Formula, Space group, Functional, Calculated E_gap [eV], measured
CsCu3S4Ti, P21/m, r2SCAN+rVV10, 1.67, -
Li2Mn2OS2, I4/mmm, DFT (r2SCAN), 1.39, -
chalcopyrite AgAlS2, I-42d, an optimally tuned hybrid with spin-orbit coupling, 3.83, "band gap = 3.19 eV (single crystal, 300 K, thermoreflectance)"
ferroelectric NNaO2, -, hybrid DFT (HSE06), 4.36, "optical gap = 3.14 eV (293.15 K, optical absorption edge)"
Cl3CsSn, P213, DFT (PBE), 3.56, Cl3CsSn (phase not stated): band gap = 2.8 eV
In2TiBr6, Fm-3m, r2SCAN+rVV10, 1.38, -
Cl2CsF, P4/mmm, hybrid DFT (HSE06), 4.10, -
BaBiO6SbSr, F-43m, DD-r2SCANH with spin-orbit coupling, 3.22, -
CsO6PS, P21/m, DFT (r2SCAN), 5.78, -
delafossite LaCuO2, R-3m, hybrid DFT (HSE06), 3.88, -
GaTi2TaO8, Pmmm, hybrid DFT (HSE06), 2.89, -
Ca2Fe2MnO8, C2, DFT (r2SCAN), 0.59, -
K2PdTe2, Immm, DFT (PBEsol), 0.34, -
vacancy-ordered double perovskite Cl6Rb2Sn, -, hybrid DFT (HSE06), 3.89, "optical gap = 4.42 eV (powder, diffuse reflectance)"
I2Pb, P63/mmc, DFT (r2SCAN), 2.57, "I2Pb (hexagonal, P-3m1): band gap = 2.32 eV (298 K)"
NaAlP8, C2, hybrid DFT (HSE06), 0.34, -
NaLa3HgO6, R-3c, r2SCANh, 3.64, -
BiClTe, P-3m1, r2SCAN+rVV10, 1.33, "BiClTe (polar hexagonal layered, P63mc): band gap = 0.7 eV (optical spectroscopy)"
BBeH5, I212121, DFT (PBE), 5.62, -
Mn5Ga3, P4/mmm, DFT (r2SCAN), 0.00, -
Ir4Mn5Pd, P4/mmm, DFT (PBE), 0.00, -
BrCaI, C2/m, r2SCAN+rVV10, 4.56, -
BiTe3Tl3, R3m, hybrid DFT (HSE06), 0.75, -
Al2CaO6Si, C2, hybrid DFT (HSE06), 6.53, -